We ran PBE0@PBE on the theta-alumina (110) surface in C2/m (5.7 Å film) and found that its VBM depth below vacuum is 8.89 eV.
When Ti_i^× in MgO10P2Ti2 in P21/c (30-atom cell) is calculated with PBE+U, the computed largest eigenvalue gap in the neighborhood of the Fermi level is 1.184 eV and the computed HOMO-LUMO energy gap ΔE_HL is 0.000 eV. In the lab, undoped MgO10P2Ti2 (P21/c) shows a band gap of 3.37 eV (powder, diffuse reflectance).
When the Mg3STe2 (11-20) surface in P-3m1 (8.0 Å film) is calculated with WC (remark: doubtful: it includes the strain energy of another functional's geometry), the specific surface energy is 0.61 J m⁻².
We ran r2SCAN+rVV10 on V_Zn^× in BMg6NZn2 in P4/mmm (40-atom cell) and found that its DOS within ~0.4 eV of E_F is 0.346 states/eV per atom.
When V_Se^× in lead selenide in I4/mmm (under +1% of biaxial strain in the (001) plane, 32-atom cell) is calculated with SCAN, the computed HOMO-LUMO energy gap ΔE_HL is 0.000 eV.
We ran PBE on a neutral Al vacancy in In2GaAlN4 in Cm (32-atom cell) and found that its average outward movement of the atoms coordinating the defect site is 0.356 Å and its maximum atomic displacement in the host lattice is 0.472 Å.
When Bi_Si in CHf2Si in Pmn21 (1 in 8) is calculated with rev-vdW-DF2 (remark: doubtful: it includes the strain energy of another functional's geometry), the energy of substitution is 1.05 eV.
When the FMgNZn (11-20) surface in P-6m2 (3.5 Å film) is calculated with PBEsol+D3 (remark: doubtful: it includes the strain energy of another functional's geometry), the specific surface energy is 0.71 J m⁻².
We ran PET-OMat-S (machine-learned potential) on the CoFe2Mn (110) surface in P4mm (5.9 Å film) and found that its specific surface energy is 2.45 J m⁻².
When CdHg2Ni6Pb3 in P-6m2 is calculated with r2SCAN (remark: doubtful: it includes the strain energy of another functional's geometry), the heat of formation is 0.06 eV atom⁻¹.
We ran rev-vdW-DF2 on V_Mo^× (site 1 of 2) in ordered W0.25Mo0.75Se2 in P-6m2 (36-atom cell) (remark: doubtful: the moment doesn't fit the electron count, so bands are partly filled on this k-mesh) and found that its net spin magnetic moment per cell is 0.691 μ_B and its highest spin magnetic moment among all atomic sites is 0.106 μ_B.
We ran HSE03 on Nb_Ti in ordered Zr0.5Ti0.5O2 in Pmma (25% Nb) (remark: doubtful) and found that its net spin magnetic moment per cell is 0.000 μ_B and its highest spin magnetic moment among all atomic sites is 0.000 μ_B.
When Sn_Pt in HfPtSe4 in P-3m1 (1 in 4) is calculated with r2SCAN+D3(BJ), the energy of substitution is -0.09 eV.
We ran PBE on the (11-20) surface of Al2NP in P3m1 (3.5 Å film) and found that its conduction band minimum below the vacuum level is 3.06 eV.
We ran PBEsol on CuP2RbTi in P-4m2 and found that its cell volume per atom is 24.5 Å³ per atom.
We ran PBEsol on Al4NiRu3 in Im-3m and found that its heat of formation is -0.68 eV atom⁻¹.
We ran PBE on a neutral Ti vacancy (site 2 of 2) in HfZrTi2O8 in I-4m2 (36-atom cell, from the pure elements) and found that its ΔE_f is 14.37 eV.
We ran HSE06@PBE on the ordered Hf0.5Zr0.5O2 (010) surface in Pc (15.1 Å film) and found that its computed electronic band gap is 5.31 eV.
We ran PBEsol on the ordered TiSi0.5Ge1.5 (001) surface in P2/c (4.3 Å film) and found that its work function is 3.94 eV.
When V_Ga^× in zinc-blende gallium phosphide in F-43m (32-atom cell) is calculated with HSE06 (remark: doubtful: the moment doesn't fit the electron count, so bands are partly filled on this k-mesh), the computed largest eigenvalue gap in the neighborhood of the Fermi level is 1.704 eV, the computed HOMO-LUMO energy gap ΔE_HL is 0.000 eV, the net spin magnetic moment per cell is 0.750 μ_B and the highest spin magnetic moment among all atomic sites is 0.092 μ_B. In experiments on undoped GaP (zincblende, F-43m), the band gap is 2.25 eV (indirect).
When Ga_Si (site 3 of 4) in ordered Hf0.5Ti0.5Si2 in Amm2 (12.5% Ga) is calculated with PBE, the DOS within ~0.4 eV of E_F is 0.247 states/eV per atom.
When Al substituting for Si (site 1 of 3) in 6H-SiC in P63mc (1 in 24) is calculated with PBEsol (remark: doubtful), the energy of substitution is 1.80 eV.
We ran r2SCAN on ordered Hf2ZrAl0.75Ga0.25 in Fmm2 and found that its DOS within ~0.4 eV of E_F is 0.857 states/eV per atom and its formation energy referenced to the Pmm2 phases of Hf2ZrAl and Hf2ZrGa is 0.654 meV per atom.
When Cd3HgMg2Te6 in C2 is calculated with r2SCAN, the cell volume per atom is 34.8 Å³ per atom.
When a neutral Sn vacancy in SnGeS2Se2 in C2/m (36-atom cell) is calculated with r2SCAN+rVV10 (remark: doubtful: the cell, or its vacuum, may be too small for this result), the computed largest eigenvalue gap in the neighborhood of the Fermi level is 0.355 eV and the computed HOMO-LUMO energy gap ΔE_HL is 0.355 eV.
When As_Cu^× in AsCuK2 in Cmcm (32-atom cell) is calculated with PBE, the average outward movement of the atoms coordinating the defect site is -0.035 Å and the maximum atomic displacement in the host lattice is 0.409 Å.
We ran r2SCAN on PbS3Si in R3c (remark: doubtful: it includes the strain energy of another functional's geometry) and found that its heat of formation is -0.58 eV atom⁻¹.
When In2Ga2SbP3 in Cmm2 is calculated with PBE, the B_0 is 57 GPa.
When the (11-20) surface of K4ZnP2 in R-3m (11.3 Å film) is calculated with HSE06@PBE, the VBM depth below vacuum is 3.15 eV.
When half-Heusler MnNiSb is calculated with PBE, the cell volume per atom is 17.2 Å³ per atom. Experiment gives MnNiSb (F-43m) a volume of 17.35 Å³/atom (diffraction).
We ran revPBE on the potassium hydrosulfide (010) surface in P21/m (12.2 Å film) and found that its conduction band minimum below the vacuum level is 1.51 eV.
We ran MACE-MPA-0 (machine-learned potential) on a neutral Si-on-N antisite in willemite-II Si3N4 in I-43d (28-atom cell, Si-rich) and found that its ΔE_f is 4.66 eV.